Calculated properties

Calculations on Rb2Te (P6_3/mmc) (at a pressure of 1.5 GPa) with revPBE+D3(BJ) yield an effective mass of electrons of 0.24 m₀. With PET-OMAD-S (machine-learned potential), we obtain for ordered Hf0.75Ti0.25C (Pmmm) (remark: without LO-TO splitting) a highest phonon wavenumber at q = 0 (without LO–TO splitting) of 696 cm-1. With r²SCAN, we obtain for MnO (R-3m) ((0001) in-plane biaxial strain of -0.5%) a theoretical band-gap energy of 1.8 eV. As measured, unstrained MnO (Fm-3m) has a band gap of 4.13 eV (powder, UV-vis spectroscopy). With PBEsol, we obtain for Li2WO4 (Fd-3m) ((001) in-plane biaxial strain of -2.4%) (remark: without LO-TO splitting) a highest phonon wavenumber at q = 0 (without LO–TO splitting) of 932 cm-1. Calculations on InCrO3 (R3c) with vdW-DF2 (remark: doubtful: it includes the strain energy of another functional's geometry) yield an E_form of -1.9 eV/atom. Calculations on GaBNAs (P-6m2) with LDA yield a theoretical lowest direct band-gap energy E_dir of 0.742 eV. Calculations on Ca2TiVO6 (P4/mmm) with LDA (remark: doubtful) yield a density of electronic states g(E) within roughly 0.2 eV on either side of the Fermi level of 0.284 states/eV per atom. With PBEsol, we obtain for Si4C3Ge (Cm) (+2% uniaxial strain parallel to [001]) a lattice constant a of 10.95 Å, a b lattice parameter of 3.143 Å, a c lattice constant of 5.913 Å, a ρ_calc of 3.655 g/cm³, an average nearest-neighbor distance of 1.950 Å and a minimum distance from Si to its nearest neighbors of 1.869 Å.